{"compound": "tetragonal FeCo₂Al₄", "space_group": "I4/mmm", "system": "(213) surface plane", "method": "RPBE", "surface energy [J/m²]": 1.89}
{"compound": "monoclinic La₂Hf₃O₉", "space_group": "C2/m", "method": "HSE", "theoretical least direct gap [eV]": 5.21, "theoretical band gap with spin-orbit coupling [eV]": 5.16}
{"compound": "rhombohedral Rb₂Sn₂O₃", "space_group": "R-3m", "method": "r2SCAN+rVV10", "shear modulus [GPa]": 24, "Young's modulus [GPa]": 59}
{"compound": "hexagonal KNbS₂", "space_group": "P6₃/mmc", "system": "neutral sulfur vacancy, in the sulfur-rich limit", "method": "r2SCANh", "formation energy [eV]": 4.45}
{"compound": "Mn5Si3-type Zr₅Si₃", "method": "r2SCAN+rVV10", "formation energy [eV per atom]": -0.88, "experimental value": "formation enthalpy -613 kJ/mol"}
{"compound": "tetragonal CaZnF₄", "space_group": "I4₁/a", "system": "(001) surface plane", "method": "r²SCAN", "surface energy [J/m²]": 0.60}
{"compound": "pyrite-type PtN₂", "method": "r²SCAN", "density [g/cm³]": 13.23, "energy above competing phases [meV/atom]": 359, "cohesive energy [eV/atom]": 4.74}
{"compound": "Mg2Ni4Ga3", "space_group": "Cmce", "method": "r²SCAN", "volume [Å³ per atom]": 13.8}
{"compound": "Mg4Rh7As6", "space_group": "Im-3m", "system": "(111) surface", "method": "RPBE", "adsorption energy of O by RPBE [eV]": 0.44, "adsorption energy of CO by RPBE [eV]": -1.18, "adsorption energy of O less that of CO by RPBE [eV]": 1.63}
{"compound": "orthorhombic BaIn₂Sb₄", "space_group": "Pnma", "method": "r2SCAN+rVV10", "energy of the cheapest swap of two unlike atoms [eV]": 0.60}
{"compound": "monoclinic BiTeSe₄", "space_group": "P2/m", "system": "(11-2) surface plane", "method": "r2SCAN+D3", "remark": "perhaps lowered by a distortion", "surface energy [J/m²]": 0.24}
{"compound": "cubic Y₁₂Ni₆Bi", "space_group": "Im-3", "system": "(110) surface plane", "method": "RPBE", "adsorption energy of N by RPBE [eV]": -1.86}
{"compound": "cubic MgTe", "space_group": "F-43m", "method": "r²SCAN", "volume [Å³ per atom]": 33.8, "experimental value": "MgTe (P63mc): volume 32.42 Å³/atom (diffraction)"}
{"compound": "tetragonal ZnGaAlS₄", "space_group": "I-4", "method": "HSE", "theoretical least direct gap [eV]": 4.13, "theoretical band gap with spin-orbit coupling [eV]": 4.11}
{"compound": "triclinic BaTi₆O₁₃", "space_group": "P-1", "system": "bismuth-for-titanium substitution", "method": "r2SCAN, against HSE06's band edges", "defect's donor level, below the conduction-band bottom [eV]": 2.05, "defect's acceptor level, above the valence-band top [eV]": 2.25, "defect's deepest level, from the nearer band edge [eV]": 2.05}
{"compound": "orthorhombic K₃Ni₂O₄", "space_group": "Cmcm", "system": "neutral oxygen vacancy", "method": "r2SCAN+U", "change of the net moment by a vacancy [μB]": 2}